When NbPb2ScO6 [Amm2, orthorhombic] is calculated with DFT-HSE06, the computed widest gap near the Fermi level is 3.752 eV and the computed gap between filled and empty levels is 3.752 eV. Measurements on NbPb2ScO6 (alloy, Pm-3m) find a band gap of 3.2 eV (optical absorption edge).

We ran DFT-HSE06 on HZO [P-4m2, tetragonal] and found that its computed widest gap near the Fermi level is 5.955 eV and its computed gap between filled and empty levels is 5.955 eV.